Calculated properties

[PET-OMAD, harmonic, on a structure that the potential relaxed and DFT didn't] cubic CaF2 (remark: without LO-TO splitting): top optical phonon = 317 cm-1; vs experiment: highest zone-centre phonon 320 cm⁻¹ (fluorite, Raman spectroscopy)
[r2SCAN, harmonic] normal spinel MgAl2O4 (remark: without LO-TO splitting): top optical phonon = 770 cm-1; vs experiment: highest zone-centre phonon 768 cm⁻¹ (cubic spinel, single crystal, confocal Raman)
[revPBE+D3] RbClO3 (space group #160) (remark: without LO-TO splitting): top optical phonon = 896 cm-1
[RPBE] γ-CuI (space group F-43m) (remark: without LO-TO splitting): top optical phonon = 104 cm-1; vs experiment: highest zone-centre phonon 133 cm⁻¹ (single crystal, 80 K, Raman)
[vdW-DF3-opt2] B1 KBr (remark: without LO-TO splitting): top optical phonon = 122 cm-1; vs experiment: KBr (Fm-3m): highest zone-centre phonon 115 cm⁻¹ (film, far-infrared transmission)
[r2SCAN+rVV10] AlTi4N3 (space group #194) (remark: without LO-TO splitting): top optical phonon = 620 cm-1; vs experiment: highest zone-centre phonon 592 cm⁻¹ (300 K, Raman scattering)
[r2SCAN+rVV10] TlCl (space group #221) (remark: without LO-TO splitting): top optical phonon = 61 cm-1; vs experiment: zone-centre TO phonon 63 cm⁻¹ (infrared reflectivity oscillator fit)
[vdW-DF-cx] ZnSe (remark: without LO-TO splitting): top optical phonon = 206 cm-1; vs experiment: highest zone-centre phonon 205 cm⁻¹ (zinc blende, powder, 300 K, Raman scattering)
[r2SCAN0] monoclinic LaVO4 (remark: without LO-TO splitting): top optical phonon = 939 cm-1; vs experiment: highest zone-centre phonon 881 cm⁻¹ (monazite, infrared)
[HSEsol] rocksalt YbS (space group #225) (remark: without LO-TO splitting): top optical phonon = 196 cm-1; vs experiment: zone-centre TO phonon 195 cm⁻¹ (300 K)
[PBEsol, harmonic, on the crystal relaxed again in that] alpha-Li2IrO3 (space group C2/m) (remark: relaxed again into space group P-1; without LO-TO splitting): top optical phonon = 665 cm-1; vs experiment: highest zone-centre phonon 640 cm⁻¹ (powder, micro-Raman)
[PBE0] bismuthinite (Bi2S3) (space group #62) (remark: without LO-TO splitting): top optical phonon = 317 cm-1
[r²SCAN] hetaerolite (ZnMn2O4) (remark: without LO-TO splitting): top optical phonon = 675 cm-1; vs experiment: highest zone-centre phonon 679 cm⁻¹ (tetragonal spinel, ceramic, 300 K, micro-Raman scattering)
[GGA-PBEsol] rocksalt CaS (space group #225) (remark: without LO-TO splitting): top optical phonon = 230 cm-1; vs experiment: highest zone-centre phonon 229 cm⁻¹ (single crystal, infrared reflection)
[vdW-DF3-opt2] K3GdF6 (space group P21/c) (remark: without LO-TO splitting): top optical phonon = 451 cm-1
[optB86b-vdW] hübnerite (MnWO4) (remark: without LO-TO splitting): top optical phonon = 786 cm-1; vs experiment: highest zone-centre phonon 885 cm⁻¹ (Raman and IR spectroscopy)
[r2SCAN-L] B1 PbSe (remark: without LO-TO splitting): top optical phonon = 28 cm-1; vs experiment: zone-centre TO phonon 44 cm⁻¹ (NaCl type, 77 K)
[vdW-DF3-opt2] perovskite KCuF3 (space group I4/mcm) (remark: without LO-TO splitting): top optical phonon = 469 cm-1
[optB86b-vdW] T′-Nd2CuO4 (remark: without LO-TO splitting): top optical phonon = 506 cm-1; vs experiment: highest zone-centre phonon 511 cm⁻¹ (tetragonal T' structure, single crystal, infrared reflectivity)
[vdW-DF3-opt2] scheelite CaWO4 (remark: without LO-TO splitting): top optical phonon = 900 cm-1; vs experiment: highest zone-centre phonon 912 cm⁻¹ (scheelite, single crystal, Raman, Ag mode)
[r2SCAN+U, harmonic] Mn3O4 (space group I41/amd) (remark: without LO-TO splitting): top optical phonon = 642 cm-1; vs experiment: highest zone-centre phonon 660 cm⁻¹ (tetragonal spinel, single crystal, 300 K, Raman scattering)
[vdW-DF-cx] zincblende BP (space group #216) (remark: without LO-TO splitting): top optical phonon = 804 cm-1; vs experiment: highest zone-centre phonon 794 cm⁻¹ (zinc blende, 300 K, Raman scattering)
[r2SCAN+D3] tiemannite (HgSe) (remark: without LO-TO splitting): top optical phonon = 121 cm-1; vs experiment: highest zone-centre phonon 133 cm⁻¹ (90 K, Raman scattering)
[vdW-DF-cx] scheelite-type BaWO4 (space group I41/a) (remark: without LO-TO splitting): top optical phonon = 918 cm-1; vs experiment: highest zone-centre phonon 926 cm⁻¹ (scheelite, single crystal, 300 K, Raman scattering)
[HSE06+D3] zinc-blende GaP (space group F-43m) (remark: without LO-TO splitting): top optical phonon = 378 cm-1; vs experiment: highest zone-centre phonon 364.8 cm⁻¹ (far-infrared ellipsometry)
[LAK] CdCl2 (space group #166) (remark: without LO-TO splitting): top optical phonon = 224 cm-1
[revTPSS] CsCl-type CsI (remark: without LO-TO splitting): top optical phonon = 54 cm-1; vs experiment: highest zone-centre phonon 63.7 cm⁻¹ (give or take 1.7)
[revPBE] rock-salt SrSe (space group Fm-3m) (remark: without LO-TO splitting): top optical phonon = 120 cm-1; vs experiment: zone-centre TO phonon 141 cm⁻¹
[RPBE] GaSb (remark: without LO-TO splitting): top optical phonon = 203 cm-1; vs experiment: highest zone-centre phonon 225.6 cm⁻¹ (zinc blende, Raman scattering)
[AM05] wolframite-type NiWO4 (remark: without LO-TO splitting): top optical phonon = 823 cm-1; vs experiment: highest zone-centre phonon 890 cm⁻¹ (wolframite, monoclinic P2/c, powder, Raman spectroscopy)
[revPBE] ZrSiS (space group #129) (remark: without LO-TO splitting): top optical phonon = 336 cm-1; vs experiment: highest zone-centre phonon 347 cm⁻¹ (tetragonal PbFCl-type, single crystal, 300 K, Raman spectroscopy)
[B3LYP] honeycomb Na2IrO3 (remark: without LO-TO splitting): top optical phonon = 571 cm-1